First-principles data

With r²SCAN, we obtain for NaNiSi2O6 (C2/c) a K_0 of 124 GPa. Calculations on MgNiGa2B4O12 (P-1) with r²SCAN yield a K_0 of 180 GPa. Calculations on Tc3WC2 (P-6m2) with r²SCAN yield a K_0 of 357 GPa. Calculations on Hf10Ta2Be4CdSi8Te4 (C2/m) with r2SCAN+rVV10 yield a K_0 of 68 GPa. Calculations on ThMgN2 (R-3m) with r2SCAN+rVV10 yield a K_0 of 135 GPa. With r²SCAN, we obtain for W26C27 (P-6m2) a K_0 of 383 GPa. Calculations on Sc2Hf3ZrC3N3 (Pmma) with r²SCAN yield a K_0 of 238 GPa. Calculations on Fe2Zr2GeSi (P-6) with r²SCAN yield a K_0 of 140 GPa. With r2SCAN+rVV10, we obtain for Na2MgCl4 (Imma) a K_0 of 28 GPa. With r²SCAN, we obtain for BeBa3O4 (R-3c) a K_0 of 75 GPa. Calculations on AlPoI (P2_1/c) with r2SCAN+rVV10 yield a K_0 of 17 GPa. Calculations on PtAu2Se4 (P2/m) with r2SCAN+D4 yield a K_0 of 30 GPa. Calculations on Sc6Sb3N5 (P-3m1) with r²SCAN yield a K_0 of 118 GPa. Calculations on Hf4Lu4K3CsO16 (C2/m) with r²SCAN yield a K_0 of 53 GPa. With r²SCAN, we obtain for Nb9O (P-3m1) a K_0 of 189 GPa. Calculations on Nb2Hf3Sb3 (I4cm) with r²SCAN yield a K_0 of 127 GPa. Calculations on orthorhombic LaFeO3 (Pnma) with r²SCAN yield a K_0 of 175 GPa. Measurements on LaFeO3 (Pnma) find a bulk modulus of 172 GPa (high-pressure diffraction). Calculations on Ir2CsB2 (I4/mmm) with r²SCAN yield a K_0 of 73 GPa. With r²SCAN, we obtain for La3KS2F6 (P4mm) a K_0 of 69 GPa. Calculations on Cu3Au-type SnPt3 with LDA yield a K_0 of 246 GPa. Calculations on MgHf3N4 (Pm-3m) with r²SCAN yield a K_0 of 259 GPa. Calculations on Mg2MnGeO6 (R-3) with r2SCAN+U yield a K_0 of 185 GPa. With r²SCAN, we obtain for Ca2SrBa2Si2N6 (C2/c) a K_0 of 91 GPa. Calculations on Ti2Ni7 (P-31m) with r²SCAN yield a K_0 of 213 GPa.